NaBaSbS3 (P21/c): theory against experiment

Volume: measured: 26.95 Å³/atom (296 K, diffraction) | calculated: DFT (r2SCAN) 27.59 Å³/atom; r²SCAN+rVV10 26.95 Å³/atom